Calculated properties

crystal, space group, system, theory, remark, result, experiment
Sc2TaNbO8, C2, -, r2SCAN, -, static εr 27.2, -
tetragonal YRu2Ge2, "I4/mmm, tetragonal", lattice parameters set to CaRu2Ge2 values, PBEsol, -, softest optical mode frequency at q = 0 (negative if unstable) 103.2 cm⁻¹; phonon resistivity ρph perpendicular to c at T = 300 K 29.68 μΩ·cm; ρph(300 K) along c 15.58 μΩ·cm; λep 0.354; electron mean free path λ (300 K) 6.190 nm, -
cubic BN, -, -, HISS, without LO-TO splitting, highest-frequency Γ mode without LO–TO splitting 1113 cm⁻¹, "highest zone-centre phonon 1056 cm⁻¹ (zinc blende (cubic), Raman scattering)"
trigonal Mg2BeHg3Te6, "P3m1, trigonal", -, PBEsol, -, E_f -0.35 eV per atom, -